First-principles data

Formula  Space group  System  lab value  Method  Remark  Result
KO3Br  R3m  -  -  r²SCAN+D3(BJ)-ATM  -  calculated band gap 4.12 eV
Al₄In₂NP₅  P1  -  -  DFT (r2SCAN)  -  calculated widest gap near the Fermi level 0.312 eV; calculated gap between filled and empty levels 0.312 eV
(100)-oriented ordered Ge₀.₅Si₀.₅O₂ surface  P-42₁m  8.5 Å film  -  rigid-ion Morse (force field)  -  surface energy 1.86 J/m2
Pt  -  -  plasma energy = 5.15 eV (Drude fit by eye to infrared optical constants)  DFT (LDA)  -  Drude plasma energy (mean over directions) 9.066 eV; resistivity times mean free path, ρλ (mean over directions) 3.393 10⁻¹⁶ Ω m²
SnFe₃  -  (0001) thin film, about 8 Å thick  -  DFT-PBEsol  -  density of states within about 0.2 eV of the Fermi level 0.747 states/eV per atom; spin polarisation near the Fermi level -29.54 %; largest spin moment on one atom 2.368 μB
monoclinic InSe  -  isolated sheet, 4 layers  -  DFT (LDA)  -  ionization potential 5.64 eV
SnGeSSe  Pm  neutral S-on-Se antisite (next to 2 Ge and 1 Sn), 32-atom cell, from the pure elements  -  MACE-MPA-0 (machine-learned potential)  doubtful: it includes the strain energy of another functional's geometry  formation energy -0.01 eV
ordered Cd₀.₈Zn₀.₂Te  Imm2  -  Cd0.8Zn0.2Te (alloy, F-43m): band gap = 1.57 eV (300 K, optical transmission cut-on)  HSE06@PBE  -  calculated band gap 1.36 eV
ordered Ga₀.₂Al₀.₈P  Cm  Cuᵢ[0] center, 30-atom cell  -  DFT (LDA)  doubtful  net spin moment of the cell 0.000 μB; largest spin moment on one atom 0.000 μB
HfS3  P21/m  sheet, 1 layer  HfS3 (monoclinic ZrSe3-type, P21/m): smallest direct gap = 2.3 eV (nanostructure, UV-vis-NIR absorption)  HSE06@PBE  -  calculated smallest direct gap 2.079 eV
(001)-oriented NiCo surface  Pmmn  17.1 Å film  -  MEAM (force field)  -  surface energy 2.39 J/m2
(100)-oriented CrLi₂F₆ surface  P4₂/mnm  4.6 Å film  -  DFT-PBEsol  -  electron affinity 7.55 eV